Within HSE06+D3, rhombohedral LiBiS2 (#166) is found to have a calculated energy band gap of 1.88 eV.

Ta2Ni3Si (P63/mmc) was studied in GGA-PBEsol, where its calculated energy band gap equals 0.00 eV.

orthorhombic K2TlCl3 (#63) was studied in HSE, where its calculated energy band gap equals 3.45 eV.

Within r²SCAN, BaSrSn (Pnma) is found to have a calculated energy band gap of 0.31 eV.

rhombohedral Lu2Mo2Ni15 (#166) was studied in r²SCAN, where its calculated energy band gap equals 0.00 eV.

Within r²SCAN, tetragonal ThReSi3 (#107) is found to have a calculated energy band gap of 0.00 eV.

Experiment gives NaV2O5 (Pmmn) an optical gap of 0.9 eV (single crystal, 300 K, ellipsometry). Within HSE, alpha′-NaV2O5 is found to have a calculated energy band gap of 1.18 eV.

CsFe2F7 (P4/mbm) was studied in r2SCAN+U, where its calculated energy band gap equals 3.94 eV.

Within HSE, hexagonal SrAs2O6 (#193) is found to have a calculated energy band gap of 5.57 eV.

Cs2AgBi (Cmcm) was studied in HSE, where its calculated energy band gap equals 1.46 eV.

In the lab, Sr2YTaO6 (P21/c) shows an optical gap of 4.7 eV (at room temperature, from the onset of optical absorption). monoclinic strontium yttrium tantalate (#12) (NM calculation) was studied in r²SCAN, where its calculated energy band gap equals 4.34 eV.

Within r²SCAN, Co4SiP (P4/mmm) is found to have a calculated energy band gap of 0.00 eV.

Within HSE, Na3VO4 (I-42m) is found to have a calculated energy band gap of 5.58 eV.

Ca2PbI6 (R-3) was studied in HSE, where its calculated energy band gap equals 4.24 eV.

Within HSE, Lu2AuO2F3 (C2/m) is found to have a calculated energy band gap of 4.64 eV.

tetragonal LaCuSiS4 (#82) was studied in HSE, where its calculated energy band gap equals 1.67 eV.

tetragonal RaAl2Se4 (#97) was studied in HSEsol, where its calculated energy band gap equals 4.02 eV.

trigonal Cu2MgSe2 (#164) was studied in HSEsol, where its calculated energy band gap equals 1.56 eV.

tetragonal K2TeBr2F4 (#139) was studied in r²SCAN, where its calculated energy band gap equals 2.36 eV.

monoclinic Rb2SF6 (#12) was studied in r²SCAN, where its calculated energy band gap equals 4.81 eV.

orthorhombic Tl2CaO4 (#63) was studied in r²SCAN, where its calculated energy band gap equals 0.37 eV.

As measured, OsBe5 (phase not stated) has a band gap of 0 eV (a metal, no gap). Within r²SCAN, OsBe5 (F-43m) is found to have a calculated energy band gap of 0.00 eV.

orthorhombic BaMnFeAs2 (#66) was studied in r²SCAN, where its calculated energy band gap equals 0.00 eV.

cubic Pb2Y2O7 (#227) was studied in r²SCAN, where its calculated energy band gap equals 1.52 eV.

Within r²SCAN, orthorhombic Lu2CuO4 (#64) is found to have a calculated energy band gap of 0.96 eV.

Within r2SCAN+U+rVV10, monoclinic Fe2OBr4 (#12) is found to have a calculated energy band gap of 1.84 eV.

tetragonal CuIn3P2Te2 (#115) was studied in HSE, where its calculated energy band gap equals 0.75 eV.

cubic CsRbO (#216) was studied in r2SCAN+rVV10, where its calculated energy band gap equals 0.76 eV.

Within HSE, rhombohedral KBOC (#160) is found to have a calculated energy band gap of 6.93 eV.

tetragonal Tl3Co4F13 (#139) was studied in HSE, where its calculated energy band gap equals 2.09 eV.

Within r²SCAN, tetragonal Sr2CrRuO6 (#123) is found to have a calculated energy band gap of 0.33 eV.

tetragonal GdRu5Si3 (#129) was studied in r²SCAN, where its calculated energy band gap equals 0.00 eV.